{"formula": "BaCu₂Te₂", "sg": "Pnma", "xc": "r2SCAN meta-GGA", "crystallographic density Dx [g/cm³]": 6.66, "energy above the lowest-energy combination of other phases [meV per atom]": 27, "cohesive energy per atom [eV atom⁻¹]": 3.74}
{"formula": "PdSnSe2", "sg": "Pmn21", "xc": "r2SCAN meta-GGA", "crystallographic density Dx [g/cm³]": 7.21, "energy above the lowest-energy combination of other phases [meV per atom]": 39, "cohesive energy per atom [eV atom⁻¹]": 3.52, "DOS at the Fermi level [per eV per atom]": 0.23}
{"formula": "CuCdInSe₃", "sg": "I-42d", "xc": "r2SCAN+rVV10", "elastic shear modulus [GPa]": 19, "elastic modulus [GPa]": 53, "experimental value": "CuCdInSe3 (alloy, F-43m): shear modulus = 19.4 GPa (295 K, from pulse-echo speeds of sound), Young's modulus = 52.84 GPa (295 K, from pulse-echo speeds of sound)"}
{"formula": "Nd5Ir3", "sg": "P4/ncc", "xc": "r2SCAN meta-GGA", "remark": "4f moments left out", "total magnetic moment per atom [μ_B/atom]": 0.00}
{"formula": "Li5Mn9TiO20", "sg": "P1", "xc": "r2SCAN+U", "total magnetic moment per atom [μ_B/atom]": 0.00}
{"formula": "KSnAs", "sg": "P63mc", "xc": "QSGW with the vertex", "QP energy gap at the vertex-corrected QSGW level [eV]": 1.49, "vertex-corrected QSGW direct band gap [eV]": 1.49, "experimental value": "optical gap = 0.65 eV (from a Tauc plot for an indirect gap, at an unstated temperature, by diffuse reflectance)"}
{"formula": "calcium orthostannate(001) slab", "sg": "Pbca", "xc": "r2SCAN meta-GGA", "VBM depth below vacuum [eV]": 4.77}
{"formula": "Sr4PI5", "sg": "C2/m", "xc": "HSE06 hybrid DFT", "theoretical Eg [eV]": 2.76}
{"formula": "Bi₂S₆O₂₁", "sg": "P-1", "case": "neutral V_O", "xc": "r2SCAN meta-GGA", "change in total cell magnetization due to one vacancy [μ_B]": 0.00}
{"formula": "Mn₂CoAl", "sg": "F-43m", "case": "neutral V_Co, Co-rich limit", "xc": "r2SCAN meta-GGA", "energy of formation [eV]": 1.36}
{"formula": "As₂TeSe₂", "sg": "P2₁/c", "xc": "r2SCAN+rVV10", "theoretical minimum direct band gap [eV]": 1.26}
{"formula": "monoclinic germanium arsenide", "sg": "C2/m", "case": "scheme: MBD-FI, parts: layers", "xc": "HSE06 without dispersion (on r2SCAN+D4's structures)", "exfoliation energy per unit area from dispersion-uncorrected HSE06 [meV Å⁻²]": 0.5}
{"formula": "Mg₂Al₂Se₅", "sg": "P-3m1", "xc": "rev-vdW-DF2", "total magnetic moment per atom [μ_B/atom]": 0.00}
{"formula": "NaAgGa2O4", "sg": "I-4", "xc": "HSE06 hybrid DFT", "theoretical minimum direct band gap [eV]": 2.87}
{"formula": "cubic perovskite BaMoO3", "sg": "Pm-3m", "case": "(210) surface", "xc": "r2SCAN meta-GGA", "surface energy γ [J/m²]": 1.47}
{"formula": "strontium orthotellurate", "sg": "P2₁/c", "xc": "HSE06 hybrid DFT", "theoretical minimum direct band gap [eV]": 5.33}